Computed values

DFT-r2SCAN run on scheelite-type zirconium silicate finished: average volume per atom = 9.8 Å³/atom [measured: volume 9.81 Å³/atom (diffraction)]
DFT-r2SCAN run on ordered RbGa₀.₅Al₀.₅Sn₂ in P2₁, No. 4 finished: average volume per atom = 30.6 Å³/atom
rev-vdW-DF2 run on ammonium hexafluorosilicate in I4/m, No. 87 finished: average volume per atom = 8.4 Å³/atom [measured: (NH4)2SiF6 (P63mc): volume 8.50 Å³/atom (290 K, diffraction)]
DFT-r2SCAN run on barium germanate in P6₃cm, No. 185 finished: average volume per atom = 14.3 Å³/atom
DFT-r2SCAN run on ZnAl₄ON₄ in R3m, No. 160 finished: average volume per atom = 10.6 Å³/atom
DFT-PBEsol run on Lu₅YN₄ in R3̄m, No. 166 finished: average volume per atom = 16.2 Å³/atom
DFT-r2SCAN run on ZnAl₃SiAs₅ in R3m, No. 160 finished: average volume per atom = 22.5 Å³/atom
DFT-HSE06 run on Cu₉Cd₃GeSb₃S₁₃ in R3, No. 146 finished: average volume per atom = 20.6 Å³/atom